First-principles data

## InIrSe₃ (#148)
r2SCAN+rVV10 results
bulk/shear modulus ratio: 2.20
longitudinal acoustic velocity: 3.45 km s⁻¹
S-wave velocity V_S: 1.84 km s⁻¹
average speed of sound: 2.05 km s⁻¹
Debye characteristic temperature: 211 K
κ_L,min: 0.47 W m⁻¹ K⁻¹

## K2MgGeSe4 (I-42m)
r2SCAN+rVV10 results
bulk/shear modulus ratio: 1.65
longitudinal acoustic velocity: 3.59 km s⁻¹
S-wave velocity V_S: 2.08 km s⁻¹
average speed of sound: 2.30 km s⁻¹
Debye characteristic temperature: 231 K
κ_L,min: 0.49 W m⁻¹ K⁻¹

## Al₂Y₈Zn (#12)
r²SCAN results
remark: metallic, and in good metals electrons carry most of the heat
bulk/shear modulus ratio: 1.96
longitudinal acoustic velocity: 4.22 km s⁻¹
S-wave velocity V_S: 2.32 km s⁻¹
average speed of sound: 2.59 km s⁻¹
Debye characteristic temperature: 254 K
κ_L,min: 0.54 W m⁻¹ K⁻¹

## O₂PbRb₂ (#2)
r2SCAN+rVV10 results
bulk/shear modulus ratio: 2.05
longitudinal acoustic velocity: 2.67 km s⁻¹
S-wave velocity V_S: 1.45 km s⁻¹
average speed of sound: 1.62 km s⁻¹
Debye characteristic temperature: 166 K
κ_L,min: 0.37 W m⁻¹ K⁻¹

## AgOSc₂Y (#123)
r²SCAN results
remark: metallic, and in good metals electrons carry most of the heat
bulk/shear modulus ratio: 1.84
longitudinal acoustic velocity: 5.61 km s⁻¹
S-wave velocity V_S: 3.15 km s⁻¹
average speed of sound: 3.50 km s⁻¹
Debye characteristic temperature: 395 K
κ_L,min: 0.95 W m⁻¹ K⁻¹

## Ca3Ag2Zn2P4 (P-3m1)
r²SCAN results
bulk/shear modulus ratio: 1.72
longitudinal acoustic velocity: 5.32 km s⁻¹
S-wave velocity V_S: 3.04 km s⁻¹
average speed of sound: 3.38 km s⁻¹
Debye characteristic temperature: 369 K
κ_L,min: 0.85 W m⁻¹ K⁻¹

## PTO (#12)
r2SCAN+rVV10 results
bulk/shear modulus ratio: 2.34
longitudinal acoustic velocity: 4.36 km s⁻¹
S-wave velocity V_S: 2.27 km s⁻¹
average speed of sound: 2.54 km s⁻¹
Debye characteristic temperature: 317 K
κ_L,min: 0.87 W m⁻¹ K⁻¹
experimental value: PbTiO3 (P4mm): Debye temperature 337 K (polycrystal, calorimetric, specific heat)

## O₉Ti₃Y₂ (#62)
r²SCAN results
bulk/shear modulus ratio: 1.82
longitudinal acoustic velocity: 8.22 km s⁻¹
S-wave velocity V_S: 4.63 km s⁻¹
average speed of sound: 5.15 km s⁻¹
Debye characteristic temperature: 675 K
κ_L,min: 1.9 W m⁻¹ K⁻¹

## LaMgIrZn2 (Imm2)
r²SCAN results
remark: metallic, and in good metals electrons carry most of the heat
bulk/shear modulus ratio: 2.38
longitudinal acoustic velocity: 3.82 km s⁻¹
S-wave velocity V_S: 1.98 km s⁻¹
average speed of sound: 2.22 km s⁻¹
Debye characteristic temperature: 243 K
κ_L,min: 0.58 W m⁻¹ K⁻¹

## Al₁₁NiTi₄ (#99)
r²SCAN results
remark: metallic, and in good metals electrons carry most of the heat
bulk/shear modulus ratio: 1.33
longitudinal acoustic velocity: 7.99 km s⁻¹
S-wave velocity V_S: 4.90 km s⁻¹
average speed of sound: 5.41 km s⁻¹
Debye characteristic temperature: 650 K
κ_L,min: 1.6 W m⁻¹ K⁻¹

## InNSr (#129)
r²SCAN results
remark: metallic, and in good metals electrons carry most of the heat
bulk/shear modulus ratio: 1.55
longitudinal acoustic velocity: 4.57 km s⁻¹
S-wave velocity V_S: 2.69 km s⁻¹
average speed of sound: 2.98 km s⁻¹
Debye characteristic temperature: 323 K
κ_L,min: 0.73 W m⁻¹ K⁻¹

## LaPd2Pt3 (P6/mmm)
r²SCAN results
remark: metallic, and in good metals electrons carry most of the heat
bulk/shear modulus ratio: 2.61
longitudinal acoustic velocity: 4.35 km s⁻¹
S-wave velocity V_S: 2.19 km s⁻¹
average speed of sound: 2.45 km s⁻¹
Debye characteristic temperature: 276 K
κ_L,min: 0.69 W m⁻¹ K⁻¹

## CoNi₂Zn₃ (#65)
r²SCAN results
remark: metallic, and in good metals electrons carry most of the heat
bulk/shear modulus ratio: 2.39
longitudinal acoustic velocity: 5.30 km s⁻¹
S-wave velocity V_S: 2.75 km s⁻¹
average speed of sound: 3.08 km s⁻¹
Debye characteristic temperature: 403 K
κ_L,min: 1.2 W m⁻¹ K⁻¹

## GeN₄SiZn₂ (#121)
r²SCAN results
bulk/shear modulus ratio: 1.80
longitudinal acoustic velocity: 8.02 km s⁻¹
S-wave velocity V_S: 4.53 km s⁻¹
average speed of sound: 5.04 km s⁻¹
Debye characteristic temperature: 680 K
κ_L,min: 2.0 W m⁻¹ K⁻¹

## Mo₄Ti₂V₅ (#12)
r²SCAN results
remark: metallic, and in good metals electrons carry most of the heat
bulk/shear modulus ratio: 4.97
longitudinal acoustic velocity: 5.68 km s⁻¹
S-wave velocity V_S: 2.26 km s⁻¹
average speed of sound: 2.56 km s⁻¹
Debye characteristic temperature: 312 K
κ_L,min: 0.95 W m⁻¹ K⁻¹

## CoNi₈Sc₃ (#160)
r²SCAN results
remark: metallic, and in good metals electrons carry most of the heat
bulk/shear modulus ratio: 2.11
longitudinal acoustic velocity: 6.06 km s⁻¹
S-wave velocity V_S: 3.27 km s⁻¹
average speed of sound: 3.65 km s⁻¹
Debye characteristic temperature: 463 K
κ_L,min: 1.3 W m⁻¹ K⁻¹